r2SCAN+rVV10 predicts that rhombohedral CdSn2Sb2 in R-3m has an average volume per atom of 28.4 Å3/atom.
Measurements on Mg2GeO4 (Fd-3m) find a volume of 10.01 Å³/atom (diffraction). r2SCAN+U gives orthorhombic Mg2GeO4 in Pnma an average volume per atom of 10.9 Å3/atom.
r2SCAN+D4 gives orthorhombic P4Se3 in Pnma an average volume per atom of 26.9 Å3/atom.
r²SCAN predicts that monoclinic Na4Sr2MgSi2N6 in C2/m has an average volume per atom of 13.7 Å3/atom.
r2SCANh predicts that monoclinic LuMoO4 in C2/c has an average volume per atom of 11.7 Å3/atom.
r2SCAN+rVV10 predicts that rhombohedral In2S in R-3m has an average volume per atom of 24.6 Å3/atom.
As measured, CsAs3O8 (C2/c) has a volume of 14.53 Å³/atom (293 K, diffraction). HSE06 gives monoclinic CsAs3O8 in C2/c an average volume per atom of 14.8 Å3/atom.
r2SCAN+rVV10 predicts that tetragonal Ag2InGaSe4 in I-4 has an average volume per atom of 26.1 Å3/atom.
r²SCAN gives cubic Ag2Mg2F7 in Fd-3m an average volume per atom of 12.3 Å3/atom.
r2SCAN+rVV10 gives orthorhombic BaCaSn in Pnma an average volume per atom of 37.5 Å3/atom.
r²SCAN gives monoclinic DyNi2B2 in C2/c an average volume per atom of 11.9 Å3/atom.
PBEsol predicts that hexagonal Tc2N in P6_3/mmc has an average volume per atom of 11.0 Å3/atom.
r2SCAN+U+rVV10 gives orthorhombic TiGeO4 in Cmmm an average volume per atom of 9.8 Å3/atom.
When InS (Pnnm) is measured, the volume is 23.29 Å³/atom (diffraction). r2SCAN+rVV10 gives hexagonal InS in P6_3/mmc an average volume per atom of 26.4 Å3/atom.
As measured, Y2O2(O2) (P21/c) has a volume of 17.16 Å³/atom (diffraction). r²SCAN predicts that trigonal Y2O2(O2) in P-3m1 has an average volume per atom of 13.6 Å3/atom.
r²SCAN predicts that monoclinic Pb11Ta5O26 in C2/m has an average volume per atom of 14.9 Å3/atom.
r2SCAN+rVV10 predicts that ZrSnTe4 in Cmc21 has an average volume per atom of 32.1 Å3/atom.
r2SCAN+rVV10 gives rhombohedral LiBa2Pd in R3m an average volume per atom of 37.0 Å3/atom.
r2SCAN+rVV10 gives orthorhombic Hf2ZnN in Cmcm an average volume per atom of 14.8 Å3/atom.
r2SCAN+rVV10 predicts that orthorhombic Cs2PdBi2 in Cmcm has an average volume per atom of 39.9 Å3/atom.
r²SCAN gives orthorhombic AcAsO in P222_1 an average volume per atom of 24.6 Å3/atom.
r²SCAN predicts that rhombohedral BaSn2P2 in R-3m has an average volume per atom of 27.9 Å3/atom.
r²SCAN gives orthorhombic Y2AlGe2Si in Pnma an average volume per atom of 20.8 Å3/atom.
r²SCAN gives rhombohedral Ta2Nb2C3 in R-3m an average volume per atom of 12.4 Å3/atom.